Calculated properties

PBEsol gives a sheet of CrSeBr a largest spin moment on one atom of 2.901 μB.
HSE06 predicts that BaFeSi$_3$ [I4mm, no. 107] (remark: doubtful: it includes the strain energy of another functional's geometry) has a formation energy of 0.17 eV/atom.
r2SCAN+rVV10 predicts that Al substituting for Zn (site 1 of 3) in Ca2PdZn4Si3 [P-4m2] (1 in 12) has a substitution energy of -0.02 eV.
HSE06 gives Mg2CoWO6 [R3] a calculated widest gap near the Fermi level of 3.566 eV, a calculated gap between filled and empty levels of 3.566 eV and a largest spin moment on one atom of 2.656 μB.
HSE06 gives InGa$_4$As$_5$ (010) [Cm, no. 8] (4.1 Å slab) a surface energy of 0.48 J/m2.
LDA predicts that a tantalum-for-zirconium substitution (next to 3 Bi, 3 Ga and 2 Zr) in Zr$_{10}$Ga$_3$Bi$_3$ [P$\bar{6}$2m, no. 189] (x_Ta = 10%) has a density of states within about 0.4 eV of the Fermi level of 0.674 states/eV per atom.
BLYP gives a neutral silicon vacancy (next to 2 Hf, 1 Mo, 9 Si and 2 W) in Hf1 Mo2 Si8 W1 [Cmmm, no. 65] (supercell of 24 atoms) (remark: doubtful: a label or description may not fit the structure that was computed) a density of states within about 0.4 eV of the Fermi level of 0.379 states/eV per atom.
PBEsol gives CoIrSi$_4$ [P4/mmm, no. 123] a density of states within about 0.4 eV of the Fermi level of 0.328 states/eV per atom.
LDA gives a gallium-for-tungsten substitution in monoclinic ZnWO$_4$ (x_Ga = 12.5%) a net spin moment of the cell of 3 μB and a largest spin moment on one atom of 0.720 μB.
r2SCAN gives the (100) surface of LuPd2Si [Pnma] (10.7 Å film) a density of states within about 0.2 eV of the Fermi level of 0.483 states/eV per atom.
rVV10 gives Li2IrBr6 [P-31m] a net magnetic moment of 0.08 μB/atom.
PET-OMAD-S (machine-learned potential) gives B1 TaC (001) (6.7 Å slab) a surface energy of 1.66 J/m2. When TaC (phase not stated) is measured, the mean surface energy is 1.29 J/m² (1373 K).
r2SCAN+D3(BJ) gives Mg$_2$PbS$_3$ [P$\bar{3}$m1, no. 164] (remark: doubtful: it includes the strain energy of another functional's geometry) a formation energy of -1.36 eV/atom.
LDA predicts that a neutral vacancy on the tin sublattice (next to 6 Te) in Sn$_3$Ge$_3$STe$_5$ [P1, no. 1] (24-site supercell, all Δμ = 0 relative to the elemental phases) has a formation energy of 0.65 eV.
HSE03 gives a niobium-for-copper substitution in Ti$_4$Cu$_2$O [Fd$\bar{3}$m, no. 227] (1/8 substitution) a net spin moment of the cell of 7.116 μB and a largest spin moment on one atom of 0.545 μB.
r2SCAN predicts that Nb$_2$CSb (11$\bar{2}$0) [R$\bar{3}$m, no. 166] (8.2 Å slab) has a surface energy of 1.93 J/m2.
HSE06+D3(BJ) gives a zirconium-for-indium substitution (4-fold site) in In$_3$AlSe$_6$ [Cm, no. 8] (1/12 substitution) a calculated widest gap near the Fermi level of 0.236 eV and a calculated gap between filled and empty levels of 0.000 eV.
PBEsol gives a neutral vacancy on the germanium sublattice in Ba$_3$Ge$_2$Si$_2$ [Immm, no. 71] (35-site supercell, all Δμ = 0 relative to the elemental phases) a formation energy of 1.64 eV.
r2SCAN gives a neutral niobium-on-rhodium antisite in Nb$_6$FeRh [Pm$\bar{3}$, no. 200] (32 atoms/cell) a density of states within about 0.4 eV of the Fermi level of 0.804 states/eV per atom.
HSE06 predicts that a gadolinium-for-cadmium substitution in chalcopyrite CdGeAs$_2$ (1/8 substitution) has a calculated widest gap near the Fermi level of 0.525 eV and a calculated gap between filled and empty levels of 0.000 eV. Measurements on undoped CdGeAs2 (I-42d) find a band gap of 0.57 eV.
PET-OMat-S (machine-learned potential) predicts that MgCdZn4P4 [C2/m] has a transverse speed of sound in a polycrystal of 2.315 km/s and an elastic Debye temperature of 293.7 K.
HSEsol gives a neutral vacancy on the nickel sublattice (site 4 of 4) in RhCoNi$_4$Al$_6$ [Pmm2, no. 25] (24 atoms/cell) a density of states within about 0.4 eV of the Fermi level of 0.247 states/eV per atom, a spin polarisation near the Fermi level of 7.38 % and a largest spin moment on one atom of 1.388 μB.
HSE06 predicts that a neutral hydrogen interstitial defect in NaYO$_2$ [C2/c, no. 15] (32 atoms/cell) has a calculated widest gap near the Fermi level of 4.257 eV, a calculated gap between filled and empty levels of 1.129 eV, a net spin moment of the cell of 1 μB and a largest spin moment on one atom of 0.100 μB.
HSE06 predicts that CaMgAu$_4$In$_2$ (11$\bar{2}$0) [R$\bar{3}$m, no. 166] (4.8 Å slab) (remark: doubtful) has a density of states within about 0.2 eV of the Fermi level of 0.278 states/eV per atom.
HSE12 predicts that a neutral vacancy on the tin sublattice (site 2 of 3) in Ti$_2$Sn$_3$SSe$_9$ [P1, no. 1] (30 atoms/cell) has a density of states within about 0.4 eV of the Fermi level of 0.195 states/eV per atom.
LDA gives the (100) surface of UCuSb2 [P4/nmm] (6.4 Å film) a density of states within about 0.2 eV of the Fermi level of 2.643 states/eV per atom, a spin polarisation near the Fermi level of 86.44 % and a largest spin moment on one atom of 2.135 μB.
HSE06 gives a copper-for-manganese substitution in Li$_2$MnSiO$_4$ [Pmn2$_1$, no. 31] (1/4 substitution) (remark: doubtful) a calculated widest gap near the Fermi level of 2.354 eV, a calculated gap between filled and empty levels of 1.909 eV, a net spin moment of the cell of 14 μB and a largest spin moment on one atom of 4.533 μB.
r2SCAN gives a tellurium-for-selenium substitution (site 1 of 3) in Cd$_2$Hg$_2$SSe$_3$ [Pm, no. 6] (1/12 substitution) a lattice constant a of 7.068 Å, a lattice constant b of 4.326 Å, a lattice constant c of 7.494 Å, a mean distance from the doped site to its 4 nearest neighbours of 2.802 Å and a change in volume per atom of 1.224 %.
r2SCAN gives S substituting for Se in 2H-NbSe2 [P63/mmc] (1 in 16) (remark: doubtful: it includes the strain energy of another functional's geometry) a substitution energy of -0.47 eV.
r2SCAN gives Li$_2$CN$_2$ [I4/mmm, no. 139] a volume of 11.6 Å³/atom. Measurements on it find a volume of 11.78 Å³/atom (diffraction).
r2SCAN+SOC predicts that BaMgF$_4$ (010) [Cmcm, no. 63] (21.6 Å slab) has a surface energy of 0.34 J/m2.
r2SCAN predicts that a gallium-for-iron substitution (site 1 of 2) in Cs$_7$Fe$_4$F$_{15}$ [P2$_1$/c, no. 14] (1/8 substitution) has a net spin moment of the cell of 27 μB and a largest spin moment on one atom of 3.519 μB.